MACE-MPA-0+D3(BJ) (machine-learned potential) run on monoclinic Al2Si2O7 (C2/m, No. 12) finished: enthalpy of formation = -3.05 eV per atom; vs experiment: Al2Si2O7 (metakaolinite): formation enthalpy = -3.125 eV/atom (298 K)
PET-OMat-S+D3(BJ) (machine-learned potential) run on RhSb2 (P21/c) finished: enthalpy of formation = -0.47 eV per atom
PET-OMAD-S (machine-learned potential) run on NbSn2S6 (P-31m), sheet, 1 layer (remark: doubtful: it includes the strain energy of another functional's geometry) finished: enthalpy of formation = -0.60 eV per atom
SevenNet-0 (machine-learned potential) run on trigonal In2S (P31m, No. 157) finished: enthalpy of formation = -0.31 eV per atom
PET-OMat-S (machine-learned potential) run on rhombohedral Cu2Ag7 (R-3, No. 148) finished: enthalpy of formation = 0.07 eV per atom
WC run on rhombohedral Ru7Ta6 (R-3m, No. 166) (remark: doubtful: it includes the strain energy of another functional's geometry) finished: enthalpy of formation = -0.16 eV per atom
DFT-HSE06 run on rhombohedral Cu9YMg2 (R-3m, No. 166) finished: enthalpy of formation = -0.16 eV per atom
PET-OMAD-S (machine-learned potential) run on tetragonal Au5Ta (P4/mmm, No. 123) finished: enthalpy of formation = -0.07 eV per atom
DFT-PBEsol run on tetragonal NiPd2Pt2Fe5 (P4mm, No. 99) finished: enthalpy of formation = -0.09 eV per atom
PET-OMAD-S (machine-learned potential) run on orthorhombic PdPtMo (Imm2, No. 44) finished: enthalpy of formation = -0.29 eV per atom
DFT-HSE06 run on tetragonal Al4NiPtRu2 (P4mm, No. 99) (remark: doubtful: it includes the strain energy of another functional's geometry) finished: enthalpy of formation = -0.94 eV per atom
PET-MAD-S 1.6 (machine-learned potential) run on Be3Zn3Si5GeAs12 (P1) finished: enthalpy of formation = -0.27 eV per atom
DFT-r2SCAN run on ZrTiTe3 (P21/m) finished: enthalpy of formation = -0.96 eV per atom
DFT-HSE06 run on monoclinic Cd2AgCu3Si2S4Te4 (C2, No. 5) finished: enthalpy of formation = -0.41 eV per atom
DFT-HSE06 run on cubic MoNb2Ti (Fm-3m, No. 225) (remark: doubtful: it includes the strain energy of another functional's geometry) finished: enthalpy of formation = 0.01 eV per atom
DFT-HSE06 run on orthorhombic GaAlRu (Fdd2, No. 43) finished: enthalpy of formation = -0.74 eV per atom
rMS-RPBEl run on AuCd-type PtMo (remark: doubtful: it includes the strain energy of another functional's geometry) finished: enthalpy of formation = -0.39 eV per atom
DFT-PBEsol run on orthorhombic Ru2SrGe2 (Fddd, No. 70) finished: enthalpy of formation = -0.48 eV per atom
PET-MAD-S 1.6 (machine-learned potential) run on BiAgCs2Br6 double perovskite finished: enthalpy of formation = -1.42 eV per atom
rev-vdW-DF2 run on PdPt2NiS8 (C2/m) finished: enthalpy of formation = -0.39 eV per atom
DFT-PBEsol run on monoclinic Cu6Ni3CoPt2 (Cm, No. 8) finished: enthalpy of formation = 0.00 eV per atom
DFT-r2SCAN run on tetragonal CuHf3 (P4/mmm, No. 123) finished: enthalpy of formation = -0.07 eV per atom
DFT-PBEsol run on Ba2SrIn2As3P (Cm) finished: enthalpy of formation = -0.84 eV per atom
DFT (LDA) run on BaAg2HfSe4 (I222) (remark: doubtful: it includes the strain energy of another functional's geometry) finished: enthalpy of formation = -0.93 eV per atom
DFT-r2SCAN run on orthorhombic TlAlNi3Y (Imma, No. 74) finished: enthalpy of formation = -0.30 eV per atom
r2SCAN+rVV10 run on Ti7NbMo2Ni2 (I4mm) finished: enthalpy of formation = -0.11 eV per atom
DFT-HSE06 run on YTaO4 (I41md) finished: enthalpy of formation = -3.35 eV per atom; vs experiment: YTaO4 (M' monoclinic, P2/c): formation enthalpy = -2067 kJ/mol (powder, 298 K, oxide melt solution calorimetry with literature oxide enthalpies)
PET-OMat-S (machine-learned potential) run on cubic NiRh3 (Pm-3m, No. 221) finished: enthalpy of formation = 0.05 eV per atom
PET-MAD-S 1.6 (machine-learned potential) run on monoclinic SnGaAu3 (P2_1/m, No. 11) (remark: doubtful: it relaxed to a cell whose proportions differ from the given one's by over 8%) finished: enthalpy of formation = -0.10 eV per atom
DFT-HSE06 run on monoclinic Ga3NAsSb (Cm, No. 8) (remark: doubtful: it includes the strain energy of another functional's geometry) finished: enthalpy of formation = -0.16 eV per atom
DFT-r2SCAN run on TiFeP (P-62m) finished: enthalpy of formation = -0.94 eV per atom
DFT-PBEsol run on rhombohedral Ga2Zn2Ca2Sr (R-3m, No. 166) finished: enthalpy of formation = -0.36 eV per atom